Computed values

Formula & Space group & Method & Result & measured \\
\hline
CuYTe$_{2}$ & P-3m1 & B1WC & calculated energy gap 0.98 eV & band gap 0.6 eV (low-temperature trigonal, ceramic) \\
ZrVMoN3 & I4mm & PBEsol & N(E) within ~0.2 eV of E$_{F}$ 0.429 states/eV per atom & - \\
In$_{2}$CuSbSe$_{2}$ & I-4m2 & PBEsol & softest optical mode frequency at q = 0 (negative if unstable) 32.69 cm-1 & - \\
Zn$_{2}$CdMgO$_{4}$ & P3m1 & MACE-MPA-0 (machine-learned potential) & softest optical mode frequency at q = 0 (negative if unstable) 49.19 cm-1 & - \\